Simulation summary

r2SCAN meta-GGA predicts that Al2As3B (I-4m2) (+1.5% (001) biaxial strain) has a volume of 20.1 Å³/atom.
PET-OMat-S (machine-learned potential) predicts that AlGaNP (P3m1) (under 1.5 GPa pressure) has a volume of 15.7 Å³/atom.
r²SCAN+SOC gives N4NbTi3 (I4/mmm) a volume of 9.8 Å³/atom.
HSE06 hybrid DFT gives MnS2Sc2Se2 (P1) a volume of 27.8 Å³/atom.
MS1 gives AlPd2SrTi (I-4m2) a volume of 20.6 Å³/atom.
r2SCAN meta-GGA predicts that KB2AsO6 (R-3) has a volume of 11.5 Å³/atom.
r2SCAN meta-GGA predicts that Hg5Mg2Te7 (R3m) has a volume of 35.0 Å³/atom.
DFT (PBEsol) gives Ir2Ni (P-3m1) (uniaxial strain ε = -2% along [11-20]) a volume of 12.9 Å³/atom.
r²SCAN+D3(BJ) predicts that Ga4TeS3 (P3m1) (-2.25% biaxial strain in the (0001) plane) has a volume of 22.9 Å³/atom.
DFT (PBEsol) gives Ag2RuW (Cmcm) a volume of 15.4 Å³/atom.
PET-OMat-S (machine-learned potential) predicts that CoIO6Sr (P312) has a volume of 13.6 Å³/atom.
MS-PBEl predicts that Cd4MgS2Se3 (R3m) has a volume of 27.5 Å³/atom.
WC gives wurtzite CdSe (P63mc) (at 0.5 GPa) a volume of 27.8 Å³/atom. Measurements on CdSe (P63mc) at ambient pressure find a volume of 28.05 Å³/atom (diffraction).
HSE06 hybrid DFT gives Ga2HfTiZr8 (I4/mmm) a volume of 21.4 Å³/atom.
r2SCAN meta-GGA predicts that AgLuOSe (P4/nmm) has a volume of 17.8 Å³/atom.
HSE06 hybrid DFT gives CdSnGeZnO4 (Pm) a volume of 14.9 Å³/atom.
GAM predicts that Cs4HgP2 (R-3m) has a volume of 48.3 Å³/atom.
DFT-LDA gives AuCu4Pd (F-43m) a volume of 12.3 Å³/atom.
r2SCAN meta-GGA gives NZr4 (Cmmm) a volume of 19.6 Å³/atom.
PET-OMat-S (machine-learned potential) gives MnOs5V4 (Amm2) a volume of 13.9 Å³/atom.
WC gives rutile tungsten(IV) oxide (-0.5% (100) biaxial strain) a volume of 11.0 Å³/atom. Measurements on unstrained WO2 (P21/c) find a volume of 11.09 Å³/atom (diffraction).
GFN1-xTB (tight binding) predicts that Pb4Se2SnTe3 (R3m) has a volume of 27.5 Å³/atom.
r2SCAN meta-GGA gives PdAl4Si (R-3m) a volume of 17.4 Å³/atom.
r²SCAN+D3(BJ)-ATM predicts that PdPtGe (P63mc) has a volume of 15.8 Å³/atom.